DFT results

trigonal Mg3Mn3Se4Te2 (P3m1, No. 156), biaxial ε∥ = +3%, (0001) plane / r²SCAN (remark: not the ground state) / frequency of the lowest Γ-point optical mode (negative values denote imaginary frequencies): 25.65 cm⁻¹
trigonal Ta5V (P-3m1, No. 164) / HSE / V/N: 17 Å³ per atom
monoclinic Au2MgSiSe2Te2 (C2, No. 5), fixed Au2CdSiSe2Te2 cell / GGA-PBEsol / frequency of the lowest Γ-point optical mode (negative values denote imaginary frequencies): 26.22 cm⁻¹
LuMnNiGe2 (I-4m2) / AM05 (remark: doubtful: it includes the strain energy of another functional's geometry) / mixing enthalpy with respect to I4/mmm LuMn2Ge2 and I4/mmm LuNi2Ge2: 49.79 meV/atom
cubic NiIn2 (Fm-3m, No. 225) / HSE / E_form: -0.2 eV/atom
tetragonal ZnNi2Ga (P4/mmm, No. 123) / HSE / bulk elastic modulus: 162 GPa
aluminum antimonide, +1.5% shear deformation between [110] and [001] / HSE / average nearest-neighbor distance: 2.664 Å / shortest Al–neighbor distance in the first coordination shell: 2.664 Å / longest Al–X distance (X = first-shell neighbor): 2.679 Å
HfIrRh2 (P4/mmm) / rev-vdW-DF2 / V/N: 15 Å³ per atom
trigonal SrCr2Sb2 (P-3m1, No. 164) / MS-B86bl / V/N: 28 Å³ per atom
cubic Cs2NaCdF6 (Fm-3m, No. 225), biaxial ε∥ = +3.6%, (001) plane / AM05 / V/N: 19 Å³ per atom
trigonal Se (P3121), -0.75% biaxial strain in the (10-10) plane / HSE06+D3 / V/N: 29 Å³ per atom [observed: unstrained Se (P3221): volume = 27.10 Å³/atom (diffraction)]
post-perovskite calcium stannate, ε = +2% along [100], all other strain components zero / GGA-PBEsol / frequency of the lowest Γ-point optical mode (negative values denote imaginary frequencies): 82.66 cm⁻¹ / relative permittivity εr (electronic contribution, averaged over directions): 4.405 / orientationally averaged refractive index in the long-wavelength limit: 2.099
rhombohedral CIN (R3m, No. 160), under an applied pressure of 1 GPa / r2SCAN+D3(BJ) (remark: without LO-TO splitting) / highest Γ-point phonon frequency: 2221 cm⁻¹ [observed: CIN (R3m) at ambient pressure: highest zone-centre phonon = 2172 cm⁻¹ (78 K, Raman)]
SnWMoS6 (Cm), +2% uniaxial strain along [010] / DD-PBE0 / theoretical band gap Eg: 0.7 eV
hexagonal tantalum diboride / rev-vdW-DF2 / V/N: 9 Å³ per atom [observed: volume = 8.81 Å³/atom (diffraction)]
cubic CdPdNiIn (F-43m, No. 216) / GGA-PBEsol / E_form: -0.3 eV/atom